Computed values

We ran PBE+rVV10L on HfPtS4 (P2/m) (-2% biaxial strain in the (100) plane) and found that its computed minimum direct band gap is 0.831 eV.

When CdGe4O10Zn (Amm2) is calculated with rSCAN, the computed minimum direct band gap is 2.464 eV.

We ran WC on a sheet of GaS and found that its computed minimum direct band gap is 2.348 eV.

We ran GW (G₀W₀@LDA) on KI (potassium iodide) (Fm-3m) and found that its computed minimum direct band gap is 5.970 eV. When it is measured, the band gap is 6.34 eV (rock salt, mostly low-temperature values).

We ran DFT-PBE on Al3N4Sc (P-43m) and found that its computed minimum direct band gap is 3.670 eV.

When wurtzite magnesium oxide (+1.12% shear strain between [1-100] and [11-20]) is calculated with HSE06@PBE, the computed minimum direct band gap is 5.070 eV. Experiment gives unstrained MgO (Fm-3m) a band gap of 7.8 eV.

When delafossite copper indium oxide is calculated with DFT-r2SCAN, the computed minimum direct band gap is 1.155 eV.

When Cu4Sc3GaO8 (P-3m1) (on the lattice of Cu4In3GaO8) is calculated with DFT-PBEsol, the computed minimum direct band gap is 1.070 eV.